First-principles data

crystal, space group, case, method, computed bandgap energy [eV], observed
ZrSnC2, P-4m2, -, HSE06, 1.21, -
hexagonal BN, "P-6m2, No. 187", "2D slab, 1 layer thick", HSE06, 5.64, "BN (P-6m2): optical gap = 5.83 eV (film, 1 layer, UV-vis absorption)"
monoclinic GeSi₂N₄(010) surface, "P2₁/m, No. 11", 4.4-Å-thick slab, HSE06@PBE, 1.87, -
monoclinic SnGe₂O₆, "C2, No. 5", -, TPSS, 2.84, -